{"formula": "NaHg", "sg": "Pm-3m", "xc": "r2SCAN meta-GGA", "volume per atom [Å³/atom]": 24.7, "lab value": "NaHg (Cmcm): volume 25.26 Å³/atom (diffraction)"}
{"formula": "SrPtGa6", "sg": "P4/mmm", "xc": "rSCAN", "volume per atom [Å³/atom]": 19.5}
{"formula": "SrCaIrRh₃", "sg": "R3m, No. 160", "case": "+3% biaxial strain in the (11-20) plane", "xc": "r2SCAN meta-GGA", "volume per atom [Å³/atom]": 19.0}
{"formula": "Co2Pt2Ni3", "sg": "R-3m", "xc": "PET-OMat-S (machine-learned potential)", "volume per atom [Å³/atom]": 12.5}
{"formula": "InGaPAs", "sg": "Pmm2", "xc": "HSE06 hybrid DFT", "volume per atom [Å³/atom]": 24.2}
{"formula": "Li₂SrGeSe₄", "sg": "I-42m, No. 121", "case": "at 1.5 GPa", "xc": "HSE06 hybrid DFT", "volume per atom [Å³/atom]": 23.3}
{"formula": "C₂H₆Mg", "sg": "P2₁/c, No. 14", "xc": "rVV10", "volume per atom [Å³/atom]": 8.5}
{"formula": "C5H4N2O3S2", "sg": "P-1", "case": "at 0.5 GPa", "xc": "r²SCAN+D3(BJ)", "volume per atom [Å³/atom]": 10.5, "lab value": "C5H4N2O3S2 (P-1) at ambient pressure: volume 11.38 Å³/atom (293 K, diffraction)"}
{"formula": "zinc-blende mercuric sulfide", "case": "-1.2% uniaxial strain along [111]", "xc": "DFT (PBEsol)", "volume per atom [Å³/atom]": 25.4, "lab value": "unstrained HgS (F-43m): volume 25.05 Å³/atom (diffraction)"}
{"formula": "BiZnPTe", "sg": "R-3m, No. 166", "case": "-1% biaxial strain in the (0001) plane", "xc": "HSE06+D3", "volume per atom [Å³/atom]": 25.4}
{"formula": "Pd5SnTe2", "sg": "I4/mmm", "case": "-1% biaxial strain in the (001) plane", "xc": "r²SCAN+D3(BJ)", "volume per atom [Å³/atom]": 19.4}
{"formula": "W₂TiS₆", "sg": "P-6m2, No. 187", "xc": "GFN1-xTB (tight binding)", "remark": "doubtful: it relaxed to a cell whose proportions differ from the given one's by over 8%", "volume per atom [Å³/atom]": 17.3}
{"formula": "SnSi₅C₆", "sg": "R3, No. 146", "case": "-2% uniaxial strain along [0001]", "xc": "r2SCAN meta-GGA", "volume per atom [Å³/atom]": 11.0}
{"formula": "chalcopyrite-type zinc tin antimonide", "case": "-3% biaxial strain in the (110) plane", "xc": "DFT (PBEsol)", "volume per atom [Å³/atom]": 29.9}
{"formula": "Cs₃AgGe₄", "sg": "Pmmn, No. 59", "xc": "MACE-MPA-0 (machine-learned potential)", "volume per atom [Å³/atom]": 38.4}
{"formula": "C₄H₂₀B₄I₂N₂O₆", "sg": "P-1, No. 2", "case": "at 3 GPa", "xc": "MACE-MPA-0+D3(BJ) (machine-learned potential)", "volume per atom [Å³/atom]": 9.5}
{"formula": "Ca₂NiAu₃Ga₄", "sg": "P-4m2, No. 115", "case": "+3.6% biaxial strain in the (100) plane", "xc": "HSE06 hybrid DFT", "volume per atom [Å³/atom]": 19.9}
{"formula": "Cr3Ge", "sg": "Fm-3m", "xc": "MACE-MPA-0 (machine-learned potential)", "volume per atom [Å³/atom]": 12.2}
{"formula": "YAlO2S", "sg": "P4mm", "case": "-3.6% biaxial strain in the (001) plane", "xc": "DFT-LDA", "volume per atom [Å³/atom]": 13.3}
{"formula": "AuAlO₂", "sg": "I-42d, No. 122", "xc": "r2SCAN meta-GGA", "volume per atom [Å³/atom]": 12.9}
{"formula": "strontium iron niobate", "sg": "C2/m, No. 12", "xc": "r²SCAN+rVV10", "remark": "not the ground state", "volume per atom [Å³/atom]": 12.4}
{"formula": "NiRu₃Co₂", "sg": "Amm2, No. 38", "case": "+1.5% biaxial strain in the (100) plane", "xc": "r2SCAN meta-GGA", "volume per atom [Å³/atom]": 12.5}
{"formula": "Ni3Ag2Cu2", "sg": "C2/m", "xc": "DFT (PBEsol)", "volume per atom [Å³/atom]": 12.5}
{"formula": "V₃Pd₂Pt", "sg": "P4/mmm, No. 123", "case": "+2.4% uniaxial strain along [110]", "xc": "DFT (PBEsol)", "volume per atom [Å³/atom]": 13.8}